Relaxed structures from a DFT study of Zr on Ce's site in CeO2 (Fm-3m)

They can include metastable forms and reference structures, such as a clean host or a free molecule. Learned potentials proposed many of the starting structures, and made any amorphous part.

A periodic cell (Ce19O40Zr), relaxed in DD-RSH-CAM with forces of up to 0.10 eV/Å left:
60
Lattice="-2.7188 5.4377 8.1565 8.1565 5.4377 2.7188 -8.1565 5.4377 -2.7188" pbc="T T T"
O -4.096 4.078 -1.362
O -6.841 6.751 -1.408
O -4.098 6.801 -1.361
Zr 0.006 0.005 0.005
Ce -2.703 2.699 0.005
Ce -5.441 5.437 -0.019
Ce 0.001 5.438 0.001
Ce -2.702 8.178 0.004
O -6.793 6.796 1.333
O -1.312 9.562 1.317
O 1.321 9.554 1.318
O -4.073 4.075 1.372
O -1.353 4.072 1.368
O 1.368 4.066 1.354
O -4.073 6.8 1.375
O -1.352 6.81 1.367
O 1.369 6.805 1.354
O -4.053 9.518 1.362
Ce 0.004 2.701 2.706
Ce -2.725 5.439 2.721
Ce 2.721 5.438 2.726
Ce -5.437 8.157 2.719
Ce 0.006 8.178 2.704
Ce -2.697 10.876 2.714
O 6.842 6.762 4.041
O -1.361 4.076 4.099
O 1.374 4.077 4.076
O -4.079 6.797 4.104
O -1.361 6.798 4.098
O 1.374 6.802 4.075
O 4.102 6.794 4.081
O -6.82 9.519 4.076
O -4.092 9.514 4.083
O -1.356 9.514 4.059
O 1.363 9.52 4.058
O -9.562 9.562 4.124
O -4.091 12.241 4.084
O -1.355 12.236 4.061
Ce -0.021 5.438 5.444
Ce 2.72 8.158 5.438
Ce -5.438 10.875 5.432
Ce 0.008 10.877 5.437
Ce -2.722 8.136 5.454
Ce -2.723 13.616 5.455
O -4.034 6.753 6.847
O -1.402 6.76 6.837
O 1.337 6.795 6.795
O -4.084 9.504 6.803
O -1.364 9.51 6.79
O 1.357 9.512 6.785
O 4.077 9.521 6.82
O -4.085 12.242 6.804
O -1.364 12.247 6.791
O 1.355 12.239 6.782
Ce -0.014 8.138 8.152
Ce 2.726 10.876 8.179
Ce -0.014 13.615 8.152
O 1.379 9.516 9.52
O 1.38 12.238 9.518
O 4.116 9.551 9.556

A periodic cell (Ce19O40Zr, charge +1, net moment 1 μB), relaxed in DD-RSH-CAM with forces of up to 0.15 eV/Å left:
60
Lattice="-2.7188 5.4377 8.1565 8.1565 5.4377 2.7188 -8.1565 5.4377 -2.7188" pbc="T T T"
O -6.848 6.744 -1.636
O -4.098 4.083 -1.357
O -4.086 6.813 -1.339
Ce -2.696 2.682 -0.004
Ce -5.4 5.391 -0.016
Ce 0.011 5.441 0.008
Ce -2.716 8.156 0.021
Zr -0.111 10.755 0.006
O -6.798 6.798 1.187
O -1.323 9.546 1.3
O 1.296 9.539 1.334
O -4.074 4.081 1.363
O -1.356 4.062 1.361
O 1.378 4.075 1.373
O -4.071 6.79 1.379
O -1.352 6.8 1.434
O 1.367 6.803 1.35
O -4.066 9.514 1.366
Ce -0.044 2.74 2.699
Ce -2.728 5.445 2.745
Ce 2.722 5.449 2.725
Ce -5.431 8.155 2.698
Ce 0.018 8.173 2.731
Ce -2.702 10.884 2.713
O -1.365 9.521 4.041
O -1.342 4.07 4.071
O 1.36 4.085 4.101
O 6.831 6.733 4.05
O -4.081 6.811 4.092
O 1.375 6.796 4.061
O 4.098 6.801 4.073
O -6.815 9.528 4.085
O -4.088 9.513 4.095
O 1.371 9.513 4.073
O -9.573 9.551 4.107
O -4.085 12.235 4.088
O -1.362 12.247 4.076
O -1.357 6.796 4.246
Ce 2.727 8.155 5.437
Ce -5.442 10.888 5.438
Ce 0 10.884 5.406
Ce 0.032 5.401 5.451
Ce -2.763 8.185 5.45
Ce -2.715 13.608 5.456
O 1.354 12.251 6.715
O -4.047 6.742 6.828
O 1.351 6.814 6.785
O -4.084 9.504 6.801
O -1.35 9.526 6.769
O 1.378 9.539 6.791
O 4.095 9.525 6.82
O -4.081 12.235 6.83
O -1.362 12.247 6.795
O -1.407 6.759 7.054
Ce -0.028 13.618 8.146
Ce 0.075 8.23 8.152
Ce 2.743 10.903 8.163
O 1.392 9.533 9.516
O 1.374 12.25 9.488
O 4.12 9.549 9.574
